Simulation summary

Task: estimate the r2SCAN+rVV10 result for BaAg2SnS4 (space group I222, orthorhombic).
Answer: average volume per atom 24.7 Å^3/atom
Experiment gives BaAg2SnS4 (I222) a volume of 24.78 Å³/atom (diffraction).

Q: What does r2SCAN+U give for MnO (space group P63/mmc)?
A: The average volume per atom is 11.0 Å^3/atom.
In the lab, MnO (Fm-3m) shows a volume of 10.98 Å³/atom (diffraction).